Task: estimate the DFT (PBE) result for N₃NbTi₂ (space group Immm) (uniaxial strain ε = +0.75% along [100]).
Answer: density of states within about 0.2 eV of the Fermi level 0.441 states/eV per atom, energy relative to the unstrained cell 0.600 meV/atom and uniaxial stress, positive in tension 2.741 GPa

Q: What does DFT (PBE) give for ClO₄PSc₄ (space group C2/m) (remark: doubtful)?
A: The electron effective mass is 0.95 m_e.

Q: What does DFT (PBEsol) give for Mg₂O₅Zn₃ (space group I4̄m2) (uniaxial strain ε = +1.5% along [001])?
A: The lattice constant a is 3.216 Å, the lattice constant c is 22.99 Å, the density is 4.535 g/cm³, the mean distance to the nearest neighbour is 1.974 Å, the shortest distance from Zn to its first shell of neighbours is 1.976 Å and the longest distance from Zn to its first shell of neighbours is 1.981 Å.

Q: What does DFT (PBEsol) give for BaCaTi2O6 (space group P4/mmm)?
A: The lattice constant a is 3.918 Å, the lattice constant c is 7.817 Å, the density is 5.109 g/cm³, the mean distance to the nearest neighbour is 2.099 Å, the shortest distance from Ti to its first shell of neighbours is 1.892 Å and the longest distance from Ti to its first shell of neighbours is 2.017 Å.

Task: estimate the PET-OMat-S (machine-learned potential) result for Au₃CuSn₄ (space group P3̄m1).
Answer: bulk modulus 71 GPa

Task: estimate the DFT (PBEsol) result for BrCl₃Mg₂ (space group P6̄m2).
Answer: lowest optical phonon at the zone centre (negative if imaginary) 45.01 cm⁻¹ and mean electronic relative permittivity 2.875

Q: What does DFT (PBEsol) give for O₂Th (space group I4₁/amd)?
A: The formation energy is -3.70 eV/atom.
In the lab, O2Th (fluorite, Fm-3m) shows a formation enthalpy of -1226.4 kJ/mol, or -4.2369 eV/atom (298 K, combustion calorimetry).

Q: What does DFT (PBE) give for AlGeZn (space group P4mm)?
A: The volume is 18.2 Å³/atom.

Task: estimate the RPBE result for a two-dimensional crystal of MoSe₄Sn (uniaxial strain εyy = +0.8%, y in-plane and ⊥ shortest lattice vector).
Answer: work function 5.20 eV

Task: estimate the DFT (PBE) result for Co₂P (space group Fm3̄m).
Answer: elastic constant C44 90.94 GPa, Poisson's ratio (Hill average) 0.286, longitudinal speed of sound in a polycrystal 7.226 km/s, transverse speed of sound in a polycrystal 3.957 km/s and elastic Debye temperature 581.6 K

Q: What does DFT (PBEsol) give for SSeZn₂ (space group P3m1)?
A: The bulk modulus is 71 GPa.

Task: estimate the SevenNet-l3i5 (machine-learned potential) result for CoInO₃ (space group Pm3̄m).
Answer: shear modulus (Hill average) 59.01 GPa, Young's modulus (Hill average) 164.5 GPa, elastic constant C11 333.1 GPa, elastic constant C12 222.0 GPa, elastic constant C44 61.41 GPa and Poisson's ratio (Hill average) 0.394

Q: What does PET-OMat-S (machine-learned potential) give for Ge₃O₈Si (space group Immm) (-3% (001) biaxial strain)?
A: The energy relative to the unstrained cell is 37.04 meV/atom and the mean in-plane stress, positive in tension is -22.66 GPa.

Task: estimate the Tersoff (force field) result for GeSi (space group P3m1) (+3% (112̄0) biaxial strain).
Answer: energy relative to the unstrained cell 21.20 meV/atom and mean in-plane stress, positive in tension 5.073 GPa

Task: estimate the DFT (PBE) result for Al₂CuIr (space group P4/mmm) (at 4 gigapascals).
Answer: density of states within about 0.2 eV of the Fermi level 0.270 states/eV per atom and mean Fermi velocity 7.114 10⁵ m/s

Task: estimate the DFT (PBE) result for beta-Li₃Sb (+2.4% (111) biaxial strain).
Answer: electron effective mass 0.35 m_e

Task: estimate the DFT (r2SCAN) result for AlB2-type B₂Lu (space group P6/mmm) (-0.5% (0001) biaxial strain).
Answer: lattice constant a 3.220 Å, lattice constant c 3.707 Å, density 9.807 g/cm³, mean distance to the nearest neighbour 2.114 Å, shortest distance from B to its first shell of neighbours 1.859 Å and longest distance from B to its first shell of neighbours 1.859 Å
Measurements on unstrained B2Lu (P6/mmm) find a density of 9.656 g/cm³ (X-ray density). Measurements on unstrained B2Lu (hexagonal AlB2 type, P6/mmm) find a = 3.239, c = 3.694 Å (powder XRD).

Q: What does PET-OMat-S (machine-learned potential) give for MoO₅Zr (space group I4mm) (at 5 gigapascals)?
A: The volume is 18.8 Å³/atom.

Q: What does DFT (PBEsol) give for AuGaO₂ (space group P6₃/mmc) (in the unit cell of AuAlO₂)?
A: The mean distance to the nearest neighbour is 1.973 Å and the mean distance from the Ga site to its 6 nearest neighbours is 1.951 Å.

Task: estimate the PW91 result for SiC (space group P-6m2) (remark: doubtful: it includes the strain energy of another functional's geometry).
Answer: formation energy 1.10 eV/atom
Measurements on SiC (β, cubic, F-43m) find a formation enthalpy of -65.3 kJ/mol, or -0.338 eV/atom (298 K).

Q: What does MACE-MPA-0+D3(BJ) (machine-learned potential) give for W3MoSe8 (space group P-6m2) (at 2 GPa)?
A: The volume is 19.9 Å³/atom.

Q: What does DFT (r2SCAN) give for CuIn (space group Pm3̄m) (remark: doubtful)?
A: The mean Fermi velocity is 11.39 10⁵ m/s.

Q: What does DFT (PBEsol) give for RuTa₂W (space group P4/mmm) (uniaxial strain ε = +1.5% along [110])?
A: The volume is 16.1 Å³/atom.

Q: What does MACE-MPA-0 (machine-learned potential) give for Cl₄CuGa (space group Cmmm) (at 8 gigapascals)?
A: The volume is 18.9 Å³/atom.
As measured, Cl4CuGa (P-42c) at ambient pressure has a volume of 24.90 Å³/atom (288 K, diffraction).

Task: estimate the MACE-MPA-0 (machine-learned potential) result for AuCrV₂ (space group P4/mmm) (remark: doubtful: it relaxed to a cell whose proportions differ from the given one's by over 8%).
Answer: formation energy -0.01 eV/atom

Task: estimate the revPBE+D3(BJ) result for Na2CaOF2 (space group P4/mmm).
Answer: volume 17.0 Å³/atom

Q: What does DFT (r2SCAN) give for FeNbO₆Pb₂ (space group Pmm2) (spins antiparallel between neighbouring (001) planes)?
A: The magnetic moment is 0.00 μB/atom.

Task: estimate the DFT (PBEsol) result for a two-dimensional crystal of GeS₂Se₂Sn.
Answer: ionization potential 5.79 eV

Task: estimate the DFT (PBE) result for LiF (space group Fm-3m).
Answer: static dielectric constant 10.7
When LiF (Fm-3m) is measured, the static permittivity is 9 (298 K, dc).

Q: What does DFT (PBE) give for C₄MoNbTi₂ (space group R3m)?
A: The density is 6.574 g/cm³, the mean distance to the nearest neighbour is 2.184 Å, the lattice constant a is 3.096 Å, the lattice constant c is 30.37 Å and the mean distance from the Ti site to its 6 nearest neighbours is 2.179 Å.

Task: estimate the DFT (PBEsol) result for OSeZr (space group I4̄m2).
Answer: volume 19.8 Å³/atom

Q: What does GFN1-xTB (tight binding) give for AlAs₄Ga₃ (space group Pmm2) (uniaxial strain ε = +1% along [100])?
A: The energy relative to the unstrained cell is 0.506 meV/atom and the uniaxial stress, positive in tension is 0.680 GPa.